Simulation summary

In the lab, WS2 (P63/mmc) shows a volume of 17.68 Å³/atom (diffraction). With LDA, we obtain for 2H-WS2 in P63/mmc a volume of 17.2 Å³ per atom.

With r²SCAN, we obtain for ZrTiS4 in P21/m (remark: doubtful: it includes the strain energy of another functional's geometry) a formation energy of -1.54 eV per atom.

Measurements on In0.5Ga0.5N (alloy, wurtzite, P63mc) find a band gap of 1.75 eV (film, 295 K, optical absorption). Calculations on InGaN2 in Cm (-2.25% biaxial strain in the (010) plane, other dimensions held) with PBEsol yield a computed band gap of 0.67 eV.

Experimentally, unstrained ZrBaO3 (Pm-3m) has a volume of 14.73 Å³/atom (diffraction). With PET-MAD-S 1.6+D3(BJ) (machine-learned potential), we obtain for cubic perovskite ZrBaO3 (-1.5% biaxial strain parallel to (001)) a volume of 14.4 Å³ per atom.

Measurements on AlGaO3 (alloy, R-3c) find a band gap of 6.45 eV (film, XPS energy-loss onset). Calculations on AlGaO3 in Cm, no. 8 with PBE+D4 yield a computed band gap of 3.15 eV.

With SevenNet-l3i5 (machine-learned potential), we obtain for GeSb2Se4 in I-4m2, no. 119 a volume of 26.7 Å³ per atom.

Calculations on SnInTa2S4 in P-6m2, no. 187 (-0.75% axial strain in the [0001] direction) with PBEsol yield a volume of 20.3 Å³ per atom.

With PBEsol, we obtain for AlAgPtCo in F-43m, no. 216 a density of 11.58 g/cm³, a mean distance to the nearest neighbour of 2.626 Å, a lattice constant a of 6.064 Å and a mean distance from the Co site to its 8 nearest neighbours of 2.626 Å.